DFT results

crystal	space group	case	method	remark	result	experiment
westerveldite (iron monoarsenide)	-	-	PET-OMat-S (machine-learned potential)	-	energy of formation -0.20 eV per atom	formation enthalpy -43.51 kJ/mol (westerveldite, 298.15 K)
ordered Ge0.25Si0.75	P3m1, No. 156	-	Tersoff (force field)	without LO-TO splitting	top optical phonon 518 cm⁻¹	Ge0.25Si0.75 (diamond-type random alloy, Fd-3m): highest zone-centre phonon 502 cm⁻¹ (film, 300 K, Raman scattering)
Cu2PtNi	P3m1, No. 156	-	SevenNet-0 (machine-learned potential)	without LO-TO splitting	top optical phonon 257 cm⁻¹	-
FePb2TaO6	Fm-3m	-	PBEsol	-	energy of formation -1.76 eV per atom	-
MgCdZn2Te4	Cm, No. 8	-	HSE06@PBE	-	calculated band gap 2.06 eV	-
ordered MoSe0.5S1.5	-	2D sheet, biaxial in-plane strain ε = -0.8%	HSE03	doubtful	ionization potential 5.80 eV	-
Sb2Se2Te	R-3m, No. 166	-	LDA	without LO-TO splitting	top optical phonon 191 cm⁻¹	-
Al3As2Sb	P3m1, No. 156	-	r²SCAN	-	lowest optical phonon at the zone centre (negative if imaginary) 57.47 cm⁻¹	-
Sc2GaAlO6	R3, No. 146	-	RPBE	-	volume 10.8 Å³ per atom	-
stannic sulfide (SnS2)	Fd-3m, No. 227	-	PBE+D3(BJ)	-	energy of formation -0.52 eV per atom	SnS2 (berndtite, P-3m1): formation enthalpy -40 kcal/mol
NaInS2	R-3m	-	PBE	doubtful; without LO-TO splitting	top optical phonon 275 cm⁻¹	NaInS2 (rhombohedral layered, R-3m): highest zone-centre phonon 293 cm⁻¹ (film, 300 K, Raman)
CaBe2Ge2-type SrPd2Sb2	-	-	PBE	-	volume 24.0 Å³ per atom	-
Ru2PtNiSi4	Pm, No. 6	-	WC	doubtful: it includes the strain energy of another functional's geometry	energy of formation -0.63 eV per atom	-
Al2TaNbO8	C2/m, No. 12	-	MS2	-	hole mass (harmonic mean over directions) 1.711 m_e	-
diiron silicide (Fe2Si)	P6_3/mmc, No. 194	-	PBEsol	-	largest spin moment on one atom 2.027 μB	-
Mg2ZnO3	I4/mmm, No. 139	biaxially strained by -0.8% in the (001) plane	PBEsol	-	strain normal to the (001) plane 0.647 %	-
ordered WS1.5Se0.5	P-3m1, No. 164	biaxially strained by +2.4% in the (0001) plane	PBE+D3(BJ)	-	strain normal to the (0001) plane -0.782 %	-
anti-CdI2-type ditantalum carbide	-	-	PBE	-	volume 13.9 Å³ per atom	volume 13.77 Å³/atom (293 K, diffraction)
SiGe	P63/mmc	-	GFN1-xTB (tight binding)	-	longitudinal speed of sound in a polycrystal 5.803 km/s; transverse speed of sound in a polycrystal 2.795 km/s; elastic Debye temperature 353.2 K	-
SnGeSe2	R-3m	-	PBEsol	-	lattice constant a 4.063 Å; lattice constant c 20.02 Å; density 6.081 g/cm³; mean distance to the nearest neighbour 2.844 Å; shortest distance from Se to its first shell of neighbours 2.809 Å; longest distance from Se to its first shell of neighbours 2.951 Å	-
tin(IV) oxide (SnO2)	P3_221, No. 154	-	PBEsol	-	lowest optical phonon at the zone centre (negative if imaginary) 96.11 cm⁻¹; mean electronic relative permittivity 3.971; long-wavelength refractive index (mean over directions) 1.993	SnO2 (rutile, P42/mnm): electronic permittivity 3.9; SnO2 (tetragonal, P42/mnm): refractive index 1.997 (293 K)
anhydrous beryllium sulfate (BeSO4)	I-4, No. 82	at p = 4 GPa	mBJ	-	calculated band gap 10.20 eV	-
WNi	P4/mmm	-	PBEsol	without LO-TO splitting	top optical phonon 226 cm⁻¹	-
In3PAs2	P3m1, No. 156	-	PBE	-	energy of formation -0.23 eV per atom	-